First-principles data

compound  symmetry  system  measured  functional  remark  result
CuBS2  I-42d  -  -  PBEsol  -  volume 13.8 Å³ per atom
YGaN2  No. 156  with the lattice vectors of InGaN2  -  GW (G₀W₀@PBEsol)  -  calculated smallest direct gap 2.533 eV
rutile SnO2  No. 136  -  formation enthalpy -577.63 kJ/mol (tetragonal, 298 K)  SevenNet-0+D3(BJ) (machine-learned potential)  -  formation energy -1.80 eV per atom
Cr3Si  No. 223  [110], [001] shear strain component = +4.5%  -  PBEsol  -  density of states within about 0.2 eV of the Fermi level 0.685 states/eV per atom; energy relative to the unstrained cell 11.00 meV/atom; shear stress 6.979 GPa
Ni3Pd3Sn2  No. 25  -  -  r2SCAN  -  density of states within about 0.2 eV of the Fermi level 0.535 states/eV per atom
HfZrTi2Se8  Pmm2  +5.4% shear strain between [100] and [010]  -  HSEsol  -  calculated smallest direct gap 0.629 eV
MnFe4Co3  No. 6  uniaxial [001] strain of -1.5%  -  r2SCAN  -  magnetic moment 2.37 μB per atom
MgSn2GeO4  No. 8  -  -  r2SCAN  -  calculated band gap 1.25 eV
chalcopyrite BeSiN2  I-42d  -1.2% uniaxial strain along [001]  -  PBE  without LO-TO splitting  highest zone-center phonon 872 cm⁻¹
Ga2AlNAs2  No. 119  -  -  LDA  -  calculated band gap 0.00 eV
AlBNAs  No. 187  under biaxial strain of +0.5% in the (0001) plane  -  PBE+D3(BJ)  doubtful  hole mass (harmonic mean over directions) 1.040 m_e
rock salt TlBr  -  uniaxial [001] strain of +2.4%  unstrained TlBr (Pm-3m): electronic permittivity 5.34 (290 K)  PBEsol  -  lowest optical phonon at the zone centre (negative if imaginary) 43.99 cm⁻¹; mean electronic relative permittivity 5.250